Formula & Space group & System & measured & Functional & Remark & Result \\
\hline
Sr & Fm-3m & - & volume = 56.32 Å³/atom (diffraction) & MACE-MPA-0 (machine-learned potential) & - & volume per atom 54.8 Å^3/atom \\
Ga$_4$Al$_3$InSb$_8$ & R3m & - & - & SevenNet-l3i5 (machine-learned potential) & - & bulk modulus B$_0$ 34 GPa \\
Sc$_2$TiSiO$_7$(010) surface & Cm & d$_{slab}$ = 4.3 Å & - & WC & doubtful: it includes the strain energy of another functional's geometry & surface energy 1.50 J m-2 \\
SiCO$_4$(110) surface & C222$_1$ & d$_{slab}$ = 13.3 Å & - & DFT (PBEsol) & - & E$_{vac}$ − E$_{CBM}$ 5.62 eV \\